compound, space group, case, theory, remark, cell volume per atom [Å^3/atom], measured
cadmium oxide (CdO), Fm-3m, P = 8 GPa, DFT (PBE), -, 12.9, CdO (Fm-3m) at ambient pressure: volume 12.94 Å³/atom (diffraction)
Cd2TeSe, Cm, uniaxial [010] strain of +3%, r2SCAN meta-GGA, -, 32.2, -
Ru-Ni-Pt-Al compound RuNiPtAl2, I4mm, -, MACE-MPA-0 (machine-learned potential), -, 13.7, -
IrCu, P-6m2, -, DFT (PBEsol), -, 13.1, -
magnesium cadmium zinc oxide (MgCdZn3O5), R3m, -, DFT (PBE), -, 13.2, -
cubic perovskite RbGeI3, -, -, CHGNet 0.3.0 (machine-learned potential), -, 43.1, volume 43.07 Å³/atom (diffraction)
GeSiO4, P21/c, -, PET-OMAD-S (machine-learned potential), -, 8.0, -
D022 Pd3Nb, -, (100) in-plane biaxial strain of +2.4%, DFT (PBEsol), -, 15.2, unstrained Pd3Nb (I4/mmm): volume 14.90 Å³/atom (diffraction)
tungsten oxide (WO2), Fm-3m, P = 6 GPa, MACE-MPA-0 (machine-learned potential), -, 10.4, WO2 (P21/c) at ambient pressure: volume 11.09 Å³/atom (diffraction)
palladium germanide (Pd3Ge), Fm-3m, P = 15 GPa, rVV10, -, 14.3, -
perovskite KNiF3, Pm-3m, +1.6% biaxial strain in the (001) plane, r2SCAN meta-GGA, doubtful, 12.7, -
ScB3N4, Imm2, P = 3 GPa, rev-vdW-DF2, -, 8.4, -
Nb2SSe3, P-3m1, -, PBE+D3(BJ), -, 20.6, -
corundum-type In2O3, R-3c, +2.4% biaxial strain in the (0001) plane, DFT (PBEsol), -, 13.3, unstrained In2O3 (R-3c): volume 12.61 Å³/atom (diffraction)
rocksalt HgTe, Fm-3m, -, PBEsol+SOC, -, 26.9, HgTe (F-43m): volume 34.01 Å³/atom (diffraction)
FeIr, R-3m, -3% biaxial strain in the (0001) plane, DFT (PBEsol), -, 12.2, -
tantalum niobium vanadium nitride (Ta2NbV3N6), P-6, (0001) in-plane biaxial strain of +2%, DFT (PBEsol), -, 10.6, -
Fe-Pt-Ni compound FePt2Ni, Pmmm, uniaxial [001] strain of +1.2%, EAM (force field), -, 12.7, -
magnesium cadmium sulfide (MgCdS2), R-3m, -, PET-OMat-S (machine-learned potential), -, 19.4, -
Ge5SiN8, I-4, -, DFT (PBE), -, 11.4, -
Ge, -, -, GFN1-xTB (tight binding), -, 24.4, "volume 22.64 Å³/atom (298 K, diffraction)"
indium gallium aluminum phosphide (In2GaAl3P6), P-4m2, (110) in-plane biaxial strain of -1%, PET-OMat-S (machine-learned potential), -, 22.3, -
titanium hafnium oxide (Ti2HfO5), Cm, (001) in-plane biaxial strain of +2.4%, GFN1-xTB (tight binding), -, 11.0, -
NaCl-type BiY, -, -, r2SCAN+rVV10, -, 31.2, -
hafnium zirconium selenide (HfZr2Se6), Immm, -, DFT-LDA, -, 22.0, -
NbPb2C2Sn, Imm2, at 3 GPa, PET-OMat-S (machine-learned potential), -, 20.2, -
beryllium magnesium mercury telluride (BeMg3Hg3Te7), R3m, -, PBEsol+D3(BJ), -, 31.6, -
H12CuSnN2O6, P-1, (100) in-plane biaxial strain of -3%, PET-OMat-S+D3(BJ) (machine-learned potential), -, 7.3, unstrained H12CuSnN2O6 (P-1): volume 7.88 Å³/atom (diffraction)
AlSb, Pmmn, +1.6% biaxial strain in the (100) plane, DFT (PBEsol), -, 23.6, unstrained AlSb (F-43m): volume 28.86 Å³/atom (diffraction)
Mo-Ag compound MoAg, Cmmm, (100) in-plane biaxial strain of -1%, MACE-MPA-0 (machine-learned potential), -, 16.5, -
yttrium aluminum nitride (Y2AlN3), P-3m1, P = 10 GPa, PET-OMat-S (machine-learned potential), -, 12.0, -
alpha-quartz SiO2, P3221, +1% uniaxial strain along [0001], non-SCC DFTB (tight binding), -, 12.4, unstrained SiO2 (P3221): volume 12.56 Å³/atom (diffraction)